Calculated properties

1. CuAu-I ordered In0.5Ga0.5As: DFT (PBE) (remark: without LO-TO splitting) highest optical phonon frequency at Γ 224 cm⁻¹
2. RuCoPtCu (#99): SevenNet-0 (machine-learned potential) Voigt–Reuss–Hill shear modulus 52.65 GPa, isotropic Young's modulus in the Voigt–Reuss–Hill (VRH) scheme 146.3 GPa, second-order elastic constant C11 346.4 GPa, second-order elastic constant C12 140.3 GPa, second-order elastic constant C13 190.5 GPa, second-order elastic constant C33 257.0 GPa
3. CoPdCuIn (#216), on the lattice of CoNiCuIn: DFT-LDA magnetization M 0.0 μB/atom
4. BiF3 (Fm-3m), started as P-43m: SevenNet-0+D3(BJ) (machine-learned potential) ΔE relative to Pnma 230.2 meV/atom
5. CdHgAsCl (#156), at 0.5 GPa: DFT-LDA D(E) averaged from about 0.2 eV below to about 0.2 eV above EF 0.179 states/eV per atom
6. Ru2Ni (#225), on the lattice of Fe2Ni: DFT-LDA D(E) averaged from about 0.2 eV below to about 0.2 eV above EF 1.451 states/eV per atom, average Fermi velocity 3.865 10⁵ m/s, largest local magnetic moment (spin contribution) 0.000 μ_B
7. Ga5AlN6 (#8): SCAN calculated bandgap 2.8 eV
8. CuAu-ordered In0.5Ga0.5Sb: DFT (PBE) bulk elastic modulus 40 GPa
9. LaBiAl2O6 (R32), +3% biaxial strain in the (0001) plane: DFT (PBEsol) energy relative to the unstrained structure 24.38 meV/atom, mean in-plane stress (negative in compression) 11.74 GPa
10. TaCu (#12): DFT (PBEsol) average volume per atom 15 Å^3/atom
11. iron trigallide (#136), -1.5% biaxial strain in the (001) plane: DFT (PBE) average volume per atom 16 Å^3/atom; vs expt.: unstrained FeGa3 (P42/mnm): volume 16.12 Å³/atom (diffraction)
12. InGaPSb (P3m1): DFT (PBEsol) average volume per atom 27 Å^3/atom
13. ZrSSe, 2D sheet: hybrid DFT (HSE06) calculated min. direct gap 2.046 eV
14. H4CuO2Cl2 (#12): revTPSS (remark: not the ground state) magnetization M 0.1 μB/atom
15. ordered Hf0.5Zr0.5O2 (#7), +1% biaxial strain in the (010) plane: SevenNet-l3i5 (machine-learned potential) energy relative to the unstrained structure 1.869 meV/atom, mean in-plane stress (negative in compression) 2.551 GPa
16. In4Te (#114): DFT (r2SCAN) D(E) averaged from about 0.2 eV below to about 0.2 eV above EF 0.483 states/eV per atom